Computed values

Calculations on BiTaF8 in Cmmm with DFT (PBE) yield a calculated lowest direct bandgap of 3.186 eV.
Calculations on Pb$_7$S$_5$Te$_2$ in C2/m, monoclinic (+1.5% uniaxial strain parallel to [010]) with DFT (PBEsol) yield a calculated lowest direct bandgap of 0.245 eV.
Calculations on ordered In$_{0.75}$Ga$_{0.25}$Te$_{0.5}$Se$_{0.5}$ in P3m1, trigonal with B3LYP (remark: doubtful: the step to a band edge, which was taken from another method's bands, may not hold here) yield a calculated lowest direct bandgap of 0.954 eV.
Calculations on ordered Al$_{0.75}$Ga$_{0.25}$P in P$\bar{4}$3m, cubic ((111)-plane biaxial strain: -1.6%) with HSE06@PBE yield a calculated lowest direct bandgap of 2.170 eV.
Calculations on MgScSe2I in I-4m2 (at 6 GPa) with DFT-LDA yield a calculated lowest direct bandgap of 1.667 eV.
Experiment gives unstrained PbS (rocksalt, Fm-3m) a smallest direct gap of 0.41 eV (300 K). Calculations on galena (PbS) in Fm$\bar{3}$m, cubic ((001)-plane biaxial strain: -0.5%) with GW (G0W0@PBE) yield a calculated lowest direct bandgap of 0.793 eV.
Measurements on LiCl (Fm-3m) find a band gap of 9.4 eV (NaCl structure). Calculations on B1 LiCl with PBE+D3(BJ) yield a calculated lowest direct bandgap of 6.668 eV.
Calculations on MgZn5O6 in P3m1 (+3% uniaxial strain along [1-100], other dimensions held) with DFT (PBEsol) yield a calculated lowest direct bandgap of 0.861 eV.
In the lab, BiTaO4 (P-1) shows a band gap of 2.77 eV (powder, UV-visible diffuse reflectance). With rSCAN, we obtain for BiTaO$_4$ in Pmn2$_1$, orthorhombic a calculated lowest direct bandgap of 3.048 eV.
Experiment gives ZrO2 (monoclinic, P21/c) a smallest direct gap of 5.3 eV (electron energy loss spectroscopy). Calculations on rutile-type ZrO2 in P42/mnm with r2SCAN meta-GGA yield a calculated lowest direct bandgap of 4.090 eV.
With r2SCANh, we obtain for vacancy-ordered double perovskite Cs$_2$TeCl$_6$ a calculated lowest direct bandgap of 3.641 eV.
Calculations on SnSiGe2 in I-42d with r2SCAN meta-GGA yield a calculated lowest direct bandgap of 0.786 eV.